r2SCAN meta-GGA gives monoclinic Ru2Y3La2 [C2/m] an average Bader volume per La atom of 29.2 Å^3, an average Bader volume per Y atom of 23.2 Å^3 and an average Bader volume per Ru atom of 34.2 Å^3. r2SCAN meta-GGA gives monoclinic AuTeO4 [P2_1/c] a plasma energy ħω_p of 0.62 eV, an RMS Fermi velocity of 1.65 ×10⁵ m/s, a ρλ of 253 ×10⁻¹⁶ Ω m², a minimum plasma frequency of 0.53 eV, a largest principal plasma frequency of 0.67 eV and a product of resistivity and electron mean free path along the most favourable axis of 207 ×10⁻¹⁶ Ω m². r2SCAN meta-GGA predicts that tetragonal Fe5TaHf2B2 [P4/mbm] has a plasma energy ħω_p of 1.65 eV, an RMS Fermi velocity of 2.78 ×10⁵ m/s, a ρλ of 53.6 ×10⁻¹⁶ Ω m², a minimum plasma frequency of 1.52 eV, a largest principal plasma frequency of 1.88 eV and a product of resistivity and electron mean free path along the most favourable axis of 46.8 ×10⁻¹⁶ Ω m². r2SCAN meta-GGA predicts that rhombohedral SrMgS2O8 [R-3] has a C15 of 1.1 GPa. r²SCAN+U shifted to the HSE06 gap gives orthorhombic FeSO4·2H2O [Pccn] a refractive index for 589 nm light polarised parallel to the a-axis of 1.62, a refractive index nb at 589 nm of 1.63 and a refractive index at 589 nm for light polarized along c of 1.65. r²SCAN+rVV10 predicts that monoclinic CsAs2Te [P2_1/m] has a per-atom electron population of the occupied Cs(5p) states of 6.0, an occupied Cs 5p band center relative to the valence band maximum of -8.37 eV, a per-atom electron population of the occupied As(4s) states of 1.7, an occupied As 4s band center relative to the valence band maximum of -10.49 eV, a per-atom electron population of the occupied As(4p) states of 3.3 and an occupied As 4p band center relative to the valence band maximum of -3.23 eV. r2SCAN meta-GGA predicts that ScZr2Au [Immm] has a net magnetization of 0.00 μB/atom. r²SCAN + SOC predicts that tetragonal AlVAsO [P4/nmm] has a magnetic anisotropy constant K of -0.15 MJ/m³ and a magnetocrystalline energy of -0.053 meV per magnetic atom. r2SCAN meta-GGA predicts that triclinic AuYb3O6 [P-1] has an electron effective mass in a direction tilted 3 degrees from the a axis of 18 mₑ. r²SCAN+rVV10 predicts that monoclinic Pt2CoRb2S4 [C2/m] has a per-atom electron population of the occupied Rb(4p) states of 6.0, an occupied Rb 4p band center relative to the valence band maximum of -11.78 eV, a per-atom electron population of the occupied Co(3d) states of 7.7, an occupied Co 3d band center relative to the valence band maximum of -1.83 eV, a per-atom electron population of the occupied Pt(5d) states of 8.7 and an occupied Pt 5d band center relative to the valence band maximum of -3.39 eV. r2SCAN meta-GGA gives rhombohedral RhAgS2 [R3m] a first-neighbor distance r(Rh–S) of 2.36 Å and a first-neighbor distance r(Ag–S) of 2.42 Å. r2SCAN meta-GGA gives tetragonal Ga7ZnCa2 [P-4m2] a V/N of 19.4 Å³ per atom. r2SCAN meta-GGA predicts that orthorhombic Ga2ZnPtLa [Imm2] has a per-atom electron population of the occupied Zn(3d) states of 9.9, a DOS-weighted average of E − EF over occupied Zn 3d states of -7.31 eV, a per-atom electron population of the occupied Ga(4s) states of 1.2, a DOS-weighted average of E − EF over occupied Ga 4s states of -6.57 eV, a per-atom electron population of the occupied Ga(4p) states of 2.4 and a DOS-weighted average of E − EF over occupied Ga 4p states of -2.96 eV. r2SCAN meta-GGA gives monoclinic ordered Mg0.7Zn0.3 [C2/m] a C46 of 0.5 GPa. r2SCAN meta-GGA predicts that tetragonal Zn5Ag4Cu [P4/mmm] has a volume-specific absorption cross-section σ_abs/V of a small sphere in H₂O (400–700 nm) of 22 μm²/μm³ and a volume-specific absorption cross-section σ_abs/V of a small sphere in H₂O (700–1350 nm) of 0.68 μm²/μm³. r²SCAN shifted to the HSE06 gap gives monoclinic PbAg2GeF8 [P2/m] a refractive index at 26° from [001] at a wavelength of 589 nm of 1.65, a refractive index nb at 589 nm of 1.66 and a 589 nm refractive index along an indicatrix axis inclined at 34° to a of 1.69. r2SCAN meta-GGA predicts that Sc6CoAs2 [P-62m] has a reflection dip wavelength λ_dip of 440 nm and a R at the reflectance dip of 36 %. r2SCAN meta-GGA predicts that rhombohedral Zn2Mg3Sc3 [R3m] has an absorptive part of the interband relative permittivity at 3 eV of 11 and an absorptive part of the interband relative permittivity at 5 eV of 9.1. r2SCAN meta-GGA predicts that tetragonal IrPdBiO6 [P4_2nm] has a ⟨q_Bader⟩(Bi) of 2.36 e, a ⟨q_Bader⟩(Pd) of 1.41 e, a ⟨q_Bader⟩(Ir) of 1.97 e and a ⟨q_Bader⟩(O) of -0.96 e. HSE06 hybrid DFT gives Fr2TlYI6 [Fm-3m] a theoretical energy gap of 3.75 eV. r2SCAN meta-GGA gives CaPd2GaSi [P4/nmm] a resistivity × MFP, worst axis of 15.7 ×10⁻¹⁶ Ω m². r²SCAN+rVV10 predicts that orthorhombic GaYCa2Te5 [Cmc2_1] has a per-atom electron population of the occupied Te(5p) states of 4.8 and an occupied Te 5p band center relative to the valence band maximum of -2.02 eV. r²SCAN shifted to the HSE06 gap gives LiCa2Fe2N3 [C2/c] a refractive index nb at 589 nm of 3.04, a refractive index at 43° from [001] at a wavelength of 589 nm of 3.13 and a 589 nm refractive index along an indicatrix axis inclined at 39° to a of 4.06. HSE06 hybrid DFT gives alpha-trisilicon tetranitride a theoretical energy gap of 6.14 eV. As measured, it has an optical gap of 5.6 eV (powder, diffuse reflectance edge). r²SCAN+rVV10 gives hexagonal AuLaSb [P6_3/mmc] a C11 of 135 GPa, a C12 of 68.2 GPa, a C13 of 46.4 GPa, a C33 of 95.7 GPa and a C44 of 48.4 GPa. r²SCAN+rVV10 gives monoclinic GaLiNa2I4 [P2/m] a main component Vzz of the EFG tensor at Li of 0.00 ×10²¹ V/m², a main component Vzz of the EFG tensor at Ga of -0.24 ×10²¹ V/m², an asymmetry parameter of the electric field gradient at Ga of 0.75, an absolute value of the nuclear quadrupole coupling constant of gallium of 1.00 MHz and a Ga NQR frequency ν_NQR (highest line) of 0.546 MHz. r2SCAN meta-GGA predicts that monoclinic Zn2AgY2 [C2/m] has a perceptual lightness L* of 80, a color coordinate a* of 1, a b* of 9 and a metric chroma C*ab of 10. r2SCAN meta-GGA gives Ba2Pt6CuSi [R-3m] a ⟨q_Bader⟩(Ba) of 1.37 e, a ⟨q_Bader⟩(Pt) of -0.70 e, a ⟨q_Bader⟩(Cu) of 0.15 e and a ⟨q_Bader⟩(Si) of 1.33 e. r2SCAN meta-GGA gives TiWAs4 [Cm] a shear modulus of elasticity of 101 GPa, an elastic modulus (E) of 241 GPa, a lateral contraction ratio ν of 0.20, a calculated density of 8.52 g/cm³, an inverse volume compressibility of 132 GPa and a universal anisotropy index A^U of 0.23. r2SCAN meta-GGA gives tetragonal Al3YLa12 [P4/mmm] a V/N of 32.3 Å³ per atom. HSE06 hybrid DFT predicts that rhombohedral ZnK2Rb2As2 [R-3m] has a theoretical direct band gap of 1.51 eV and a theoretical band gap including spin-orbit coupling of 1.37 eV. HSE06 hybrid DFT gives monoclinic Sc3MnO7 [P2_1] a largest absolute integrated magnetization in any Mn atomic sphere of 2.58 Bohr magnetons and a largest absolute integrated magnetization in any O atomic sphere of 0.51 Bohr magnetons.